Simulation summary

Q: What does PBEsol give for Be₂TaScSi₂ (P-3m1, #164) (at 4 GPa)?
A: The mean atomic volume is 13 Å³ per atom.

Q: What does PBE give for PtCu (Pmmn, #59)?
A: The DOS near E_F (about ±0.2 eV) is 0.790 states/eV per atom and the average electron speed at the Fermi level is 3.583 10⁵ m/s.

Task: estimate the PBE+D3(BJ) result for TaReS₂Te₂ (P-6m2, #187).
Answer: DOS near E_F (about ±0.2 eV) 0.602 states/eV per atom

Q: What does PET-MAD-S 1.6 (machine-learned potential) give for Ag₂B (P4₂/mnm, #136) (remark: without LO-TO splitting)?
A: The top zone-centre optical mode is 491 1/cm.

Task: estimate the r²SCAN result for sulvanite-type copper niobium sulfide (P-43m, #215).
Answer: Hill shear modulus 26.28 GPa, Young's modulus (Voigt–Reuss–Hill average) 65.34 GPa, second-order elastic constant C11 98.36 GPa, second-order elastic constant C12 14.40 GPa and second-order elastic constant C44 19.03 GPa

Q: What does PBE0@PBE give for ordered Ge₀.₃₇₅Si₀.₆₂₅ (Cmm2, #35) (+1.6% [010] uniaxial strain, lateral dimensions fixed)?
A: The theoretical direct band gap is 1.496 eV.

Task: estimate the HSE06@PBE result for trigonal potassium hexafluorogermanate (+1.5% strain applied along the [0001] axis).
Answer: theoretical direct band gap 8.468 eV

Q: What does HSE06 give for In2ScAlN4 (I-4) (on the lattice of In2GaAlN4)?
A: The theoretical VBM–CBM gap is 3.0 eV.

Task: estimate the PBEsol result for ScSi2TaO8 (I-4m2) (+0.75% biaxial strain in the (110) plane).
Answer: conduction-band effective mass 1.51 m_0

Q: What does HSE06@PBE give for a freestanding sheet of WSSe (+1% in-plane biaxial strain)?
A: The theoretical VBM–CBM gap is 2.2 eV.

Task: estimate the LDA result for ordered GaP₀.₅As₀.₅ (P-4m2, #115).
Answer: mean atomic volume 21 Å³ per atom

Q: What does vdW-DF-C09 give for MnPtNi₆ (P4/mmm, #123) (lattice fixed to that of MnCoNi₆)?
A: The DOS near E_F (about ±0.2 eV) is 1.612 states/eV per atom, the spin polarisation of the electronic states near the Fermi level is -12.78 % and the maximum atom-resolved spin moment is 2.732 Bohr magnetons.

Q: What does SCAN give for LuBi₂O₄Br (P4/mmm, #123)?
A: The theoretical VBM–CBM gap is 1.8 eV.

Task: estimate the PBE0 result for c-boron phosphide (-4.5% biaxial strain parallel to (111)).
Answer: theoretical direct band gap 4.133 eV
Measurements on BP (F-43m) find a smallest direct gap of 4.25 eV (film, photo- and electroreflectance).

Task: estimate the SevenNet-0 (machine-learned potential) result for SrPd₂As₂ (I4/mmm, #139).
Answer: mean atomic volume 20 Å³ per atom

Q: What does SevenNet-l3i5 (machine-learned potential) give for TiNbCo₄ (F-43m, #216) (-1.5% biaxial strain parallel to (001))?
A: The strain energy is 3.987 meV atom⁻¹ and the mean in-plane stress (negative in compression) is -3.420 GPa.

Q: What does AM05 give for Ag₂ZnGeS₄ (I-4, #82)?
A: The theoretical direct band gap is 0.991 eV.
As measured, Ag2ZnGeS4 (tetragonal, I-42m) has a band gap of 2.5 eV.

Q: What does PBE give for ordered Sc₀.₅In₀.₅N (R-3m, #166)?
A: The unit-cell edge length a is 3.272 Å, the cell length c is 31.79 Å, the density ρ is 6.348 g cm⁻³ and the mean distance to the closest neighbouring atom is 2.293 Å.

Q: What does optB88-vdW give for AuTlAsCl (P3m1) (at 4 GPa) (remark: doubtful)?
A: The average electron speed at the Fermi level is 2.819 10⁵ m/s.

Q: What does r²SCAN give for TiTaRuCo (P4mm, #99)?
A: The formation energy per atom is -0.5 eV per atom.

Q: What does PBEsol give for ZrHfCN (Cm) (+3% biaxial strain in the (010) plane)?
A: The DOS near E_F (about ±0.2 eV) is 0.265 states/eV per atom.

Task: estimate the PBE result for a sheet of V2MoO8.
Answer: theoretical VBM–CBM gap 1.3 eV

Task: estimate the PBE result for LiCr₂InF₈ (I422, #97) (remark: doubtful).
Answer: maximum atom-resolved spin moment 3.037 Bohr magnetons and hole effective mass (harmonic mean over directions) 5.091 m_0

Task: estimate the LDA result for ordered MoSe₁.₅Te₀.₅ (P-6m2, #187) (P3m1 configuration, 15% heteroatomic pairs) (remark: doubtful: it includes the strain energy of another functional's geometry).
Answer: formation energy per atom -0.6 eV per atom

Task: estimate the r²SCAN result for ordered InTe₀.₅S₀.₅ (Fmmm, #69) (+1% biaxial strain parallel to (100)).
Answer: strain energy 0.768 meV atom⁻¹ and mean in-plane stress (negative in compression) 0.436 GPa

Q: What does HSE06@PBE give for ordered Sn₀.₅Ge₀.₅O₂ (I4₁/a, #88)?
A: The theoretical VBM–CBM gap is 2.5 eV.

Task: estimate the PBE+U result for La₂FeO₄ (Cmce, #64).
Answer: net spin moment 0.0 μ_B/atom

Q: What does PET-OMat-S (machine-learned potential) give for La₅Si₅I₃ (C2/m, #12) (-3% biaxial strain parallel to (001))?
A: The mean atomic volume is 29 Å³ per atom.

Task: estimate the vdW-DF-C09 result for Al₄Te₂SeS (P3m1, #156).
Answer: hole effective mass (harmonic mean over directions) 0.319 m_0

Task: estimate the PBE result for Pd₃NiGe₂Si₂ (Pm, #6) (+1.5% strain applied along the [100] axis).
Answer: DOS near E_F (about ±0.2 eV) 0.323 states/eV per atom, strain energy 1.544 meV atom⁻¹ and uniaxial stress (tension positive) 1.761 GPa

Task: estimate the PBE result for TiVO4 (I-4m2) (at 12 GPa).
Answer: net spin moment 0.2 μ_B/atom

Q: What does PBE give for MgGePSb (R3m, #160)?
A: The DOS near E_F (about ±0.2 eV) is 0.585 states/eV per atom.